At the r2SCAN+rVV10 level, Ge2SbInTe5 (space group P3m1) (-2.4% biaxial strain in the (0001) plane) shows a lattice constant a of 4.137 Å, a lattice constant c of 35.24 Å, a density of 6.484 g/cm³, a mean distance to the nearest neighbour of 2.890 Å, a shortest distance from Sb to its first shell of neighbours of 2.957 Å and a longest distance from Sb to its first shell of neighbours of 3.188 Å. Experiment gives unstrained Ge2SbInTe5 (trigonal, P-3m1) a density of 6.4356 g/cm³ (X-ray density from lattice parameters). According to PBE, In₂HgSe₄ (space group I4̄) (-0.75% (001) biaxial strain) has a lattice constant a of 5.973 Å, a lattice constant c of 11.90 Å, a density of 5.837 g/cm³, a mean distance to the nearest neighbour of 2.650 Å, a shortest distance from In to its first shell of neighbours of 2.638 Å and a longest distance from In to its first shell of neighbours of 2.644 Å. In the lab, unstrained In2HgSe4 (defect chalcopyrite, I-4) shows a density of 6.3 g/cm³. In the lab, unstrained In2HgSe4 (I-4) shows a = 5.764, c = 11.8 Å (diffraction).